CsLi2BiBr6 (R-3), +0.5% biaxial strain in the (10-10) plane / DFT (PBEsol) / theoretical electronic band gap 3.29 eV
antifluorite Mg₂Si, under uniaxial strain of -1.2% in the [001] direction / WC (remark: doubtful: the gap is so narrow that the bands may be crossed or inverted) / theoretical electronic band gap 0.03 eV [experiment: unstrained Mg2Si (Fm-3m): band gap = 0.77 eV (extrapolated to 0 K)]